First-principles data

crystal & space group & system & experimental value & method & remark & calculated band gap [eV] \\
\hline
MgAg2Al2 & C2/m & ε_biax = +3.6% in the (001) plane, all other strains zero & - & DFT-HSE06 & - & 0.0 \\
CoPS (cobalt phosphosulphide) & Pmn21 & uniaxially strained by +2% along [100] & unstrained CoPS (pyrite-type derivative, tetragonal): band gap = 0.4 eV (298 K) & DFT (LDA) & - & 0.2 \\
orthorhombic germanium(II) sulfide & - & +1.6% [001] uniaxial strain, lateral dimensions fixed & unstrained GeS (Pnma): band gap = 1.59 eV (single crystal, room-temperature absorption) & r²SCANh & - & 1.9 \\
K2CdCl4 & C2/m & - & - & DFT-r2SCAN & - & 4.3 \\
ordered Cd0.4Hg0.6Te & I-4m2 & - & - & r²SCAN0 & - & 1.1 \\
Sn2GeSe3 & P3m1 & ε_biax = +1.6% in the (11-20) plane, all other strains zero & - & DFT-r2SCAN & - & 0.3 \\
GeTe2 (germanium ditelluride) & P42/mnm & - & GeTe2 (phase not stated): optical gap = 0.84 eV (film, annealed at 60 °C, partly crystallised, Tauc plot) & WC+SOC & - & 0.0 \\
BaCaCdS3 & Cmcm & - & - & DFT-r2SCAN & - & 2.7 \\
MnPd7 & Fm-3m & - & - & DFT-HSE06 & not the ground state & 0.0 \\
CdIn2GeSb4 & I-42m & - & - & DFT-HSE06 & - & 0.2 \\
YAuS2 & R-3m & - & - & DSH & - & 3.3 \\
CdPb3S4 & Pm-3m & - & - & DFT (LDA) & - & 0.0 \\
La2NiGa & R3m & - & - & LDA (VWN) & - & 0.0 \\
ordered Cs0.25Rb0.5K0.25F & Imm2 & using the CsRb2AgF4 cell parameters & - & DFT-r2SCAN & - & 5.6 \\
SrZnSi & P63/mmc & - & - & PBEsol+SOC & - & 0.0 \\
FeTaCSe2 & P3m1 & - & - & HSE06+D3(BJ) & - & 0.0 \\